Task: estimate the PET-OMat-S (machine-learned potential) result for SbInF6 (R-3) (on the lattice of SbRhF6).
Answer: softest optical mode frequency at q = 0 (negative if unstable) 86.59 cm^-1

Task: estimate the PET-OMat-S (machine-learned potential) result for Cd3MgSe4 (R3m).
Answer: softest optical mode frequency at q = 0 (negative if unstable) 28.79 cm^-1

Q: What does DFT-LDA give for Mg2AuCu (Fm-3m, #225)?
A: The mean atomic volume is 15.6 Å³ per atom.

Task: estimate the DFT (PBEsol) result for WMo2C3 (Amm2, #38).
Answer: softest optical mode frequency at q = 0 (negative if unstable) 160.9 cm^-1, λ 0.168 and electron MFP at 300 K 22.70 nm

Q: What does r2SCAN+rVV10 give for Ca3GaO (Pm-3m, #221) ((001)-plane biaxial strain: -1.6%) (remark: doubtful: the k-mesh, or the interpolation on it, may be too coarse)?
A: The mean atomic volume is 21.3 Å³ per atom.

Task: estimate the SOGGA result for CaMgYZn (P4mm, #99) (remark: doubtful).
Answer: density of states within about 0.2 eV of the Fermi energy 0.856 states/eV per atom

Q: What does SevenNet-0 (machine-learned potential) give for CaHgF4 (P4/mmm)?
A: The C11 is 105.7 GPa, the C12 is 81.64 GPa, the C13 is 49.55 GPa, the C33 is 126.0 GPa and the C44 is -153.0 GPa.

When FeCr2S4 (Fd-3m) is measured, the volume is 17.83 Å³/atom (diffraction).
Task: estimate the r2SCAN meta-GGA result for FeCr2S4 (iron thiochromite) (C2/m, #12).
Answer: mean atomic volume 13.6 Å³ per atom

Q: What does HISS+SOC give for MoCo2 (Cmcm) (at 5 GPa)?
A: The density of states within about 0.2 eV of the Fermi energy is 0.483 states/eV per atom.

Task: estimate the HSE06 hybrid DFT result for Ag2CdSiSe2Te2 (C2, #5).
Answer: mass density 5.566 g cm⁻³, average nearest-neighbor distance ⟨dNN⟩ 2.500 angstrom, length of lattice vector a 13.75 angstrom, unit-cell edge length b 6.083 angstrom, lattice parameter c 6.053 angstrom and lattice parameter β (conventional cell) 115.0 deg

Task: estimate the r2SCAN+D3(BJ)-ATM result for Mg2Pd3In (R-3m).
Answer: E_f -0.50 eV/atom

Task: estimate the PET-OMAD-S (machine-learned potential) result for Sr6Te5Se (C2/m).
Answer: mean atomic volume 34.9 Å³ per atom

Q: What does vdW-DF3-opt2 give for ordered Ga0.25Al0.75N (P3m1, #156) (under 20 GPa)?
A: The mean atomic volume is 9.9 Å³ per atom.

Task: estimate the r2SCAN+D3(BJ)-ATM result for K3YNb2O8 (P-3m1, #164).
Answer: hole effective mass (harmonic mean over directions) 3.318 m₀

Task: estimate the HSE06 hybrid DFT result for PbGe6Si (P3m1).
Answer: calculated bandgap 0.00 eV

Task: estimate the r2SCAN meta-GGA result for Zr3MoIn2C2 (P3m1, #156).
Answer: E_f -0.66 eV/atom

Q: What does GAM give for In3Al3P2Sb4 (P3m1, #156) (remark: without LO-TO splitting)?
A: The highest optical phonon frequency at Γ is 403 cm^-1.

Task: estimate the HSE06 hybrid DFT result for Sc4Zr (I4/m) (remark: without LO-TO splitting).
Answer: highest optical phonon frequency at Γ 219 cm^-1

Task: estimate the vdW-DF result for HfVP (P-62m, #189).
Answer: density of states within about 0.2 eV of the Fermi energy 0.790 states/eV per atom, DOS spin polarization near EF -27.87 % and highest spin moment of any atom 0.850 μ_B

Task: estimate the DFT (PBEsol) result for ordered Sr0.5Ca0.5Te (P4/mmm, #123) (remark: without LO-TO splitting).
Answer: highest optical phonon frequency at Γ 147 cm^-1

Q: What does WC give for LiYTe2 (I4_1/amd, #141)?
A: The effective mass of electrons is 0.31 m₀.

Q: What does DFT-LDA give for Sc2S2Te (R3m, #160)?
A: The calculated bandgap is 0.00 eV.

Task: estimate the DFT-LDA result for MoMnFeAl (P4mm, #99) ((100)-plane biaxial strain: +1.2%).
Answer: calculated bandgap 0.00 eV

Q: What does SevenNet-0 (machine-learned potential) give for Rb2CdO2 (Ibam, #72)?
A: The E_f is -1.11 eV/atom.

Q: What does BLYP give for Ca3GeO5 (P-43m, #215)?
A: The softest optical mode frequency at q = 0 (negative if unstable) is 120.6 cm^-1, the mean high-frequency relative permittivity is 3.501, the direction-averaged n(0) is 1.871 and the birefringence n∥ − n⊥ relative to the optic axis is 0.000.

Task: estimate the r2SCAN meta-GGA result for BaSrSeTe (R3m, #160).
Answer: calculated bandgap 2.09 eV

Task: estimate the r2SCAN meta-GGA result for Hf2CB (I41/amd) (on the lattice of Hf2CN).
Answer: average nearest-neighbor distance ⟨dNN⟩ 2.248 angstrom and mean bond length between the B site and its 6 nearest neighbours 2.316 angstrom

Q: What does HSE06 hybrid DFT give for Cd5SSeTe3 (R3m, #160) (-1.6% strain applied along the [0001] axis) (remark: without LO-TO splitting)?
A: The highest optical phonon frequency at Γ is 275 cm^-1.

Q: What does PET-MAD-S 1.6+D3(BJ) (machine-learned potential) give for KMg4P3 (P4/mmm, #123)?
A: The GH is 18.14 GPa, the Young's modulus (Voigt–Reuss–Hill average) is 45.92 GPa, the C11 is 102.0 GPa, the C12 is 16.34 GPa, the C13 is 7.32 GPa and the C33 is 48.84 GPa.

Q: What does DFT (PBEsol) give for Y2Ge2O7 (yttrium digermanate) (C2/m, #12)?
A: The ω_max(Γ) of the simulation cell is 933.6 cm^-1.

Q: What does r2SCAN meta-GGA give for Ba3Lu4O9 (R3, #146) (+0.75% [1-100]/[0001] shear strain) (remark: without LO-TO splitting)?
A: The highest optical phonon frequency at Γ is 685 cm^-1.

Task: estimate the PET-OMAD-S (machine-learned potential) result for Be3CdZn3S7 (R3m, #160) (remark: without LO-TO splitting).
Answer: highest optical phonon frequency at Γ 625 cm^-1